DFT-r2SCAN predicts that NiAgIn₄ (P4/mmm) has a cell volume per atom of 22 Å³/atom.
DFT-r2SCAN predicts that CsNdO₂ (P6₃/mmc) has a cell volume per atom of 20 Å³/atom. As measured, it has a volume of 20.03 Å³/atom (diffraction).
r2SCANh gives La24LuGa7O48 (Cm) a cell volume per atom of 16 Å³/atom.
DFT-r2SCAN gives MgCd₃S₄ (Pmn2₁) a cell volume per atom of 25 Å³/atom.
r2SCAN+U predicts that CaV3O6 (P42/nmc) has a cell volume per atom of 10 Å³/atom.
DFT-r2SCAN predicts that Ag₂HgGeTe₄ (I4̄) has a cell volume per atom of 32 Å³/atom.
DFT-r2SCAN gives ZrTiW4 (F-43m) a cell volume per atom of 18 Å³/atom.
DFT-r2SCAN gives Tm₃Cu₄Si₄ (Immm) a cell volume per atom of 16 Å³/atom.
DFT-HSE06 gives YZnAsO (P4/nmm) a cell volume per atom of 17 Å³/atom.
DFT-PBEsol gives Ti₂ZnN MAX phase a cell volume per atom of 13 Å³/atom.
r2SCANh predicts that Ga₁₆Sn₇OsO₃₂ (Cm) has a cell volume per atom of 15 Å³/atom.
DFT (LDA) predicts that V₅SiC₂ (I4/mcm) has a cell volume per atom of 10 Å³/atom.
r2SCAN+rVV10 gives CaZrGeO₅ (P1̄) a cell volume per atom of 13 Å³/atom.
DFT-PBEsol gives Sc16MnAl47 (I4/mmm) a cell volume per atom of 17 Å³/atom.
DFT-r2SCAN predicts that Rh₂MnGa (Fm3̄m) has a cell volume per atom of 14 Å³/atom.
r2SCAN+rVV10 gives NiIr₃B₃ (R3̄) a cell volume per atom of 11 Å³/atom.
r2SCAN+U predicts that NaGaTiO₄ (Pmmn) has a cell volume per atom of 12 Å³/atom.
DFT-r2SCAN gives La₃BiO₆ (Pbca) (ISPIN = 1) a cell volume per atom of 18 Å³/atom.
DFT-r2SCAN gives rhombohedral BaCeO₃ (R3̄c) a cell volume per atom of 17 Å³/atom. Experimentally, it has a volume of 17.32 Å³/atom (diffraction).
HSE06+D3 gives CdGa2Se2S2 (C2) a cell volume per atom of 23 Å³/atom.
DFT-r2SCAN gives Nb₂NiGe₂ (C2/m) a cell volume per atom of 15 Å³/atom.
DFT-r2SCAN gives NiBe₄Al (F4̄3m) a cell volume per atom of 9 Å³/atom.
DFT-r2SCAN predicts that Ba7In2Se6F8 (C2/m) has a cell volume per atom of 24 Å³/atom. When it is measured, the volume is 23.82 Å³/atom (153 K, diffraction).
r2SCAN+rVV10 gives stillwellite-type BaBAsO₅ a cell volume per atom of 14 Å³/atom. Experiment gives BaBAsO5 (P31) a volume of 13.54 Å³/atom (diffraction).
DFT-r2SCAN gives Ti₄C₃ (C2/m) a cell volume per atom of 12 Å³/atom.
DFT-r2SCAN predicts that BiGaO₃ (R3c) has a cell volume per atom of 12 Å³/atom.
rev-vdW-DF2 predicts that Sb₂TeS₂ (R3m) has a cell volume per atom of 27 Å³/atom.
DFT-r2SCAN predicts that Ni₅InAl₄ (P4/mmm) has a cell volume per atom of 12 Å³/atom.
DFT-r2SCAN predicts that LaHf2N3 (P-3m1) has a cell volume per atom of 13 Å³/atom.
r2SCAN+rVV10 predicts that ZnAlAsS (R3m) has a cell volume per atom of 21 Å³/atom.
DFT-r2SCAN predicts that K₂Cu₂ThS₄ (C2/m) has a cell volume per atom of 23 Å³/atom.
DFT-r2SCAN gives SrPbTi2O6 (Amm2) a cell volume per atom of 12 Å³/atom.